First-principles data

We ran WC on SrLaZn₂Si₂ (#164) and found that its density of states within about 0.2 eV of the Fermi energy is 0.411 states/eV per atom, its Voigt–Reuss–Hill shear modulus is 50.72 GPa, its E_Hill is 121.8 GPa, its elastic constant C11 is 159.3 GPa, its elastic constant C12 is 30.45 GPa and its elastic constant C13 is 38.19 GPa.
We ran DFT (PBEsol) on Pt₉In₂Bi (#123) and found that its density of states within about 0.4 eV of the Fermi energy is 0.491 states/eV per atom.
When SrCa₃Zn₄O₈ (#6) is calculated with rigid-ion Morse (force field), the speed of sound (shear waves, polycrystal) is 3.159 km s⁻¹ and the Debye characteristic temperature from elastic data is 449.9 K.
We ran SCAN+rVV10 on neutral Liᵢ in TeSe₂ (#5) (24-atom cell, Te-rich) (remark: doubtful: it includes the strain energy of another functional's geometry) and found that its defect formation enthalpy ΔH_f is -0.85 eV.
When Cd_In (site 1 of 5) in In₅Ga₂P₂As₅ (#8) (1 in 20) is calculated with r2SCAN meta-GGA, the a-axis lattice constant is 7.242 angstrom, the b-axis length is 4.184 angstrom, the cell parameter along the c axis is 24.18 angstrom, the average distance from the dopant site to its 4 nearest neighbors is 2.571 angstrom and the change in average atomic volume is -0.098 %.
When a 2D sheet of Mn₂Ga₂Se₅ (#164) (1 layer) is calculated with r2SCAN meta-GGA (remark: not the ground state), the maximum site-projected spin moment is 4.525 Bohr magnetons.
We ran DFT-LDA on the (100) surface of VSiSb (P4/nmm) (8.8 Å film) and found that its E_vac − E_F is 4.69 eV.
We ran HSE06 hybrid DFT on Sr substituting for Ba in Ba2CdWO6 (I4/m) (1 in 6) and found that its substitutional energy is 0.27 eV.
When ordered In₀.₈Ga₀.₂Te (#71) is calculated with vdW-DF-cx (remark: doubtful), the density of states within about 0.2 eV of the Fermi energy is 0.467 states/eV per atom.
When an orthorhombic IrSi(010) slab (6.5 Å film) is calculated with HSE06 hybrid DFT, the E_vac − E_F is 4.87 eV. Experiment gives IrSi (Pnma) a work function of 5.08 eV (photoemission in UHV).
We ran r2SCAN meta-GGA on the (11-20) surface of In2Al2P3As (P3m1) (4.0 Å film) and found that its valence band maximum below the vacuum level is 5.93 eV.
We ran r2SCAN+rVV10 on Al_Co in NbRuCo₄ (#216) (1 in 16) and found that its density of states within about 0.4 eV of the Fermi energy is 0.920 states/eV per atom, its spin polarisation in the vicinity of the Fermi level is -48.28 %, its net magnetic moment of the simulation cell (spin only) is 27.74 Bohr magnetons and its maximum site-projected spin moment is 1.902 Bohr magnetons.
We ran optB88-vdW on a (100) thin film of SrCuO₂ (about 9 Å thick, with Ni for the outermost Cu) and found that its computed bandgap is 0.00 eV.
When MgAg₂GeS₄ (#82) is calculated with r2SCAN meta-GGA, the computed direct gap E_g,dir is 1.737 eV.
We ran HSE06 hybrid DFT on neutral V_Sr (5-fold site) in Sr₂HgP₂ (#36) (30-atom cell) and found that its computed largest energy gap near the Fermi level is 1.126 eV and its computed ε(lowest unoccupied) − ε(highest occupied) is 0.000 eV.
When the (100) surface of BaMg2PtAu (I4mm) (4.4 Å film) is calculated with vdW-DF3-opt1 (remark: doubtful: it includes the strain energy of another functional's geometry), the surface energy σ is 0.90 J m-2.
When the (110) surface of Ta5W3 (P4/mmm) (9.1 Å film) is calculated with r2SCAN meta-GGA, the computed bandgap is 0.00 eV.
When Y substituting for Ca in CaScNi2Al4 (Amm2) (1 in 4) is calculated with r2SCAN+rVV10, the density of states within about 0.4 eV of the Fermi energy is 0.454 states/eV per atom.
When a Sr₂P₂O₇(110) slab (#12) (17.0 Å film) is calculated with r2SCAN+D3(BJ)-ATM, the surface energy σ is 0.64 J m-2.
We ran r2SCAN+D3(BJ)-ATM on I_S (site 3 of 3) in Cu₂SiS₃ (#43) (1 in 12) (remark: doubtful: it includes the strain energy of another functional's geometry) and found that its substitutional energy is 2.36 eV.
We ran HSE06 hybrid DFT on a Ti₂MnIn(110) slab (#123) (4.3 Å film) and found that its computed bandgap is 0.00 eV.
When neutral Hᵢ in MnGaAl (#131) (24-atom cell, from the pure elements) is calculated with TM (remark: doubtful: it includes the strain energy of another functional's geometry), the defect formation enthalpy ΔH_f is 0.13 eV.
When a Sn₃Si₆C(100) slab (#44) (7.8 Å film) is calculated with r2SCAN+SOC (remark: doubtful: it includes the strain energy of another functional's geometry), the surface energy σ is 0.87 J m-2.
When P_Si (site 2 of 9) in ordered Ge₀.₅Si₄.₅C (#25) (1 in 36) is calculated with HSE06 hybrid DFT, the density of states within about 0.4 eV of the Fermi energy is 0.095 states/eV per atom.
When a TiCo₃Al₂(010) slab (#65) (12.2 Å film) is calculated with DFT (PBEsol), the density of states within about 0.2 eV of the Fermi energy is 0.589 states/eV per atom and the maximum site-projected spin moment is 0.000 Bohr magnetons.
We ran r2SCAN meta-GGA on Bi_Mn in CaMnC₂O₆ (#148) (1 in 4) and found that its maximum site-projected spin moment is 4.583 Bohr magnetons.
We ran HSE06 hybrid DFT on Cl_O (site 3 of 3) in Ba₄AgAuO₆ (#63) (1 in 12) and found that its computed largest energy gap near the Fermi level is 2.288 eV, its computed ε(lowest unoccupied) − ε(highest occupied) is 0.000 eV, its net magnetic moment of the simulation cell (spin only) is 1 Bohr magnetons and its maximum site-projected spin moment is 0.226 Bohr magnetons.
When neutral W_Al (next to 6 Al and 6 Ti) in Ti₄WAl₂C₃ (#160) (40-atom cell, from the pure elements) is calculated with r2SCAN meta-GGA, the defect formation enthalpy ΔH_f is 2.36 eV.
When an ordered Sn₀.₇₅Ge₀.₂₅O₂(001) slab (#71) (10.0 Å film) is calculated with r2SCAN meta-GGA, the valence band maximum below the vacuum level is 7.48 eV.
We ran DFT-LDA on a BaCoAuP(100) slab (#129) (5.7 Å film) and found that its density of states within about 0.2 eV of the Fermi energy is 0.600 states/eV per atom and its maximum site-projected spin moment is 0.000 Bohr magnetons.
We ran HSE06 hybrid DFT on a W₄Mo₃(112̄0) slab (#160) (8.9 Å film) and found that its density of states within about 0.2 eV of the Fermi energy is 0.591 states/eV per atom.
When Na_Sr in SrPt₄Ga₂Al (#166) (1 in 4) is calculated with DFT-LDA (remark: doubtful: it includes the strain energy of another functional's geometry), the substitutional energy is 1.94 eV.